First-principles data

Crystal & Symmetry & System & Theory & Volume [A^3/atom] & lab value \\
\hline
YAuGe (yttrium gold germanide) & P6$_{3}$mc & - & PBEsol & 20 & volume = 20.52 Å³/atom (diffraction) \\
ZnSiN$_{2}$ & R3m & -1.5% (0001) biaxial strain & PBEsol & 10 & - \\
ordered ZnSe$_{0.5}$Te$_{0.5}$ & P$\bar{4}$m2 & at 4 GPa & LDA & 23 & - \\
Rh & Fm$\bar{3}$m & - & PET-OMAD-S (machine-learned potential) & 13 & volume = 13.75 Å³/atom (diffraction) \\
fluorite-type BaF$_{2}$ & - & - & PET-OMAD-S (machine-learned potential) & 19 & volume = 19.86 Å³/atom (diffraction) \\
Ta2RuN3 & P-62m & - & PBEsol & 11 & - \\
BaCu$_{2}$S$_{2}$ (barium copper sulfide) & I4/mmm & - & PET-OMat-S (machine-learned potential) & 19 & BaCu2S2 (Pnma): volume = 19.67 Å³/atom (diffraction) \\
MgO (magnesium oxide) & Fm$\bar{3}$m & at 4.5 GPa & PET-MAD-S 1.6 (machine-learned potential) & 9 & MgO (Fm-3m) at ambient pressure: volume = 9.34 Å³/atom (diffraction) \\
ordered Zr$_{0.75}$Hf$_{0.25}$N & Cmmm & - & r²SCAN & 12 & - \\
ordered Mg$_{0.75}$Zn$_{0.25}$O & Pm$\bar{3}$m & - & PBEsol+D3(BJ) & 9 & - \\
Cd2HgS3 & Imm2 & - & Stillinger-Weber (force field) & 25 & - \\
zinc blende AlP & - & -1.2% (001) biaxial strain & PBEsol+D3(BJ) & 20 & - \\
fluorite-type SrF$_{2}$ & - & - & LDA & 15 & volume = 16.26 Å³/atom (diffraction) \\
CaSi$_{2}$ (calcium silicide) & I4/mmm & - & SCAN & 24 & CaSi2 (P-3m1): volume = 22.25 Å³/atom (diffraction) \\
ordered In$_{0.5}$Ga$_{0.5}$N & P3m1 & - & PET-MAD-S 1.6 (machine-learned potential) & 13 & - \\
C & Fd$\bar{3}$m & +0.8% (001) biaxial strain & WC & 6 & unstrained C (Fd-3m): volume = 5.67 Å³/atom (313 K, diffraction) \\
gray tin (Sn) & - & at 6 GPa & PBE & 32 & Sn (Fd-3m) at ambient pressure: volume = 34.19 Å³/atom (diffraction) \\
NbWAlC & P63mc & - & MACE-MPA-0 (machine-learned potential) & 14 & - \\
tetragonal Pt$_{2}$Si & - & +3% (001) biaxial strain & PBEsol & 15 & unstrained Pt2Si (I4/mmm): volume = 15.49 Å³/atom (diffraction) \\
AgAl & P63/mmc & - & PW91 & 17 & AgAl (R-3m): volume = 17.18 Å³/atom (diffraction) \\
rock salt CsCl & - & - & LDA & 38 & volume = 43.24 Å³/atom (diffraction) \\
Lu-Pd compound LuPd$_{3}$ & Pm$\bar{3}$m & - & rev-vdW-DF2 & 17 & volume = 16.43 Å³/atom (diffraction) \\
anti-NiAs-type NbN & - & +2.4% (0001) biaxial strain & AM05 & 11 & unstrained NbN (P63/mmc): volume = 10.55 Å³/atom (diffraction) \\
Ti$_{2}$HfC$_{3}$ (titanium hafnium carbide) & I4/mmm & - & PBEsol & 11 & - \\
NaCl-type ScAs & - & - & PBEsol & 20 & volume = 20.39 Å³/atom (diffraction) \\
CaZnSe$_{2}$ (calcium zinc selenide) & P3m1 & - & rSCAN & 29 & - \\
A15 V$_{3}$Ir & Pm$\bar{3}$n & - & PBEsol & 13 & volume = 13.70 Å³/atom (diffraction) \\
Nb$_{2}$C (niobium carbide) & P$\bar{3}$m1 & at 12 GPa & PBE+rVV10L & 13 & - \\
ZnO (zinc oxide) & F$\bar{4}$3m & -0.75% (001) biaxial strain & RPBE & 13 & unstrained ZnO (P63mc): volume = 11.90 Å³/atom (298 K, diffraction) \\
cuprite-type Ag$_{2}$O & - & at 3 GPa & r²SCAN & 17 & Ag2O (Pn-3m) at ambient pressure: volume = 17.98 Å³/atom (diffraction) \\
rock salt YSe & - & - & r²SCAN & 24 & volume = 23.76 Å³/atom (diffraction) \\
ordered Sc$_{0.5}$In$_{0.5}$N & R3m & +1.6% (0001) biaxial strain & LDA & 15 & - \\